KLiSi2O5 (P21): theory against experiment

Volume. Calculations give 13.07 Å³/atom with DFT-r2SCAN, 12.79 Å³/atom with r²SCAN+rVV10, 13.35 Å³/atom with DFT-HSE06, 13.4 Å³/atom with DFT-PBEsol and 13.73 Å³/atom with DFT-PBE. In the lab it is 12.99 Å³/atom (150 K, diffraction).